First-principles data

Experiment gives ReLiO4 (P-1) a density of 4.81 g/cm³. At the optB86b-vdW level, ReLiO4 (space group #82) shows a mass density of 3.47 g/cc and an E_hull (compound itself excluded from the hull) of 45 meV atom⁻¹.
According to r2SCAN meta-GGA, VWN2 (space group P63/mmc) (no spin) has a cell volume per atom of 9.4 Å³ per atom.
According to r2SCAN meta-GGA, Mn2Cu2GeTe4 (space group #42) has a magnetization M of 0.00 μB/atom.
At the r2SCAN meta-GGA level, Cu2SrGe2 (space group #129) shows a heat of formation of -0.36 eV atom⁻¹.
In experiments on EuS (Fm-3m), the formation enthalpy is -443.5 kJ/mol (rock-salt, 298 K). At the HSE06+D3 level, rock-salt EuS shows a heat of formation of -2.47 eV atom⁻¹.
At the DD-r2SCANH with spin-orbit coupling level, InCa2RbBr6 (space group #38) shows a calculated E_g of 5.38 eV.
At the r2SCAN+rVV10 level, KO3 (space group #140) shows a shear modulus G of 12 GPa and a Young's modulus of 32 GPa.
According to r2SCAN+rVV10, CoCsS2 (space group #71) has a cell volume per atom of 27.5 Å³ per atom.
At the r2SCAN+U+rVV10 level, Fe2Cs3Cl9 (space group #164) shows a heat of formation of -1.67 eV atom⁻¹.
In experiments on AlCaBO4 (Ccc2), the volume is 12.89 Å³/atom (diffraction). At the r2SCAN meta-GGA level, AlCaBO4 (space group #62) shows a cell volume per atom of 10.1 Å³ per atom.
At the r2SCAN+U level, V2F9 (space group P1) shows a mass density of 3.20 g/cc and an E_hull (compound itself excluded from the hull) of 29 meV atom⁻¹.
At the r2SCAN meta-GGA level, Pd4RbAs2 (space group #166) shows a magnetization M of 0.00 μB/atom.
At the r2SCAN+rVV10 level, KAsN3 (space group #111) shows a heat of formation of -0.02 eV atom⁻¹.
According to DFT (PBE), Al2Mg6B6O5 (space group #166) has a mass density of 3.18 g/cc, an E_hull (compound itself excluded from the hull) of 122 meV atom⁻¹, an energy of cohesion of 4.98 eV atom⁻¹ and a Fermi-level density of states of 0.07 per eV per atom.
According to HSE06 hybrid DFT, RbSbO2 (space group #15) has a cell volume per atom of 21.8 Å³ per atom.
At the r2SCAN meta-GGA level, LiCa2Si2 (space group P4/mbm) shows a mass density of 2.01 g/cc, an E_hull (compound itself excluded from the hull) of 88 meV atom⁻¹, an energy of cohesion of 3.45 eV atom⁻¹ and a Fermi-level density of states of 0.29 per eV per atom.